Simulation summary

- AlRaO6I (space group P312): r2SCAN lattice parameter a 5.075 angstrom, c lattice constant 6.009 angstrom
- SnGa5Ba5 (space group P-6m2), strontium-for-barium substitution (14-fold site), 1-in-15 replacement: r2SCAN lattice parameter a 6.023 angstrom, c lattice constant 10.85 angstrom, average of the 14 shortest interatomic distances from the doping site 3.546 angstrom, volume change per atom -0.818 %
- Mo2S3Se (space group P-6m2): r2SCAN+D3(BJ) lattice parameter a 3.200 angstrom, c lattice constant 25.02 angstrom
- ZrHfAs2S2 (space group C2): r2SCAN lattice parameter a 6.253 angstrom, unit cell dimension b 12.42 angstrom, c lattice constant 3.626 angstrom
- trigonal GeSb4Te7, platinum-for-germanium substitution, 1-in-4 replacement: r2SCAN+rVV10 lattice parameter a 4.258 angstrom, c lattice constant 23.95 angstrom, average of the 6 shortest interatomic distances from the doping site 2.818 angstrom, volume change per atom -1.579 %
- TiNb2Ta3C6 (space group P-1), boron-for-carbon substitution (next to 2 Nb, 3 Ta and 1 Ti), 1-in-12 replacement: r2SCAN lattice parameter a 3.155 angstrom, unit cell dimension b 5.461 angstrom, c lattice constant 8.346 angstrom, average of the 6 shortest interatomic distances from the doping site 2.244 angstrom, volume change per atom 0.720 %
- theta-TaN (space group P-6m2), gallium-for-tantalum substitution, 1-in-18 replacement: r2SCAN lattice parameter a 2.935 angstrom, c lattice constant 2.887 angstrom, average of the 6 shortest interatomic distances from the doping site 2.319 angstrom, volume change per atom 0.019 %
- Nb2TaSc3C6 (space group C2/m): r2SCAN lattice parameter a 5.541 angstrom, unit cell dimension b 9.597 angstrom, c lattice constant 5.615 angstrom
- CrCsP2S7 (space group C2), antimony-for-sulfur substitution (site 4 of 4), 1-in-28 replacement: r2SCAN lattice parameter a 8.687 angstrom, unit cell dimension b 9.665 angstrom, c lattice constant 7.007 angstrom, mean dopant–nearest-neighbour distance 2.504 angstrom, volume change per atom 1.370 %
- Al7InP6As2 (space group Cm): r2SCAN lattice parameter a 25.83 angstrom, unit cell dimension b 3.941 angstrom, c lattice constant 6.832 angstrom
- Ga8NiMg2 (space group Cmmm): r2SCAN lattice parameter a 5.842 angstrom, unit cell dimension b 5.844 angstrom, c lattice constant 10.81 angstrom
- langasite-type Ba3Ga3Si2TaO14: HSE06 lattice parameter a 8.553 angstrom, c lattice constant 5.192 angstrom; vs experimental value: a = 8.515, c = 5.192 Å (298 K, diffraction)
- TiNi2Ga (space group P4/mmm): r2SCAN lattice parameter a 3.022 angstrom, c lattice constant 5.576 angstrom, calculated density 7.663 g cm⁻³, avg. NN distance rNN 2.544 angstrom, shortest interatomic distance 2.537 angstrom
- AlB2-type TiB2 (space group P6/mmm), Cr substituting for Ti, 12.5% Cr: r2SCAN lattice parameter a 3.020 angstrom, c lattice constant 3.199 angstrom, average of the 12 shortest interatomic distances from the doping site 2.357 angstrom, volume change per atom -1.088 %
- MnAgLi2Cl6 (space group P1): r2SCAN lattice parameter a 6.270 angstrom, unit cell dimension b 6.349 angstrom, c lattice constant 6.808 angstrom
- LiBaOH (space group P4/nmm), Na substituting for Li, 1 in 8: r2SCAN lattice parameter a 3.915 angstrom, c lattice constant 7.762 angstrom, average of the 5 shortest interatomic distances from the doping site 2.194 angstrom, volume change per atom 1.893 %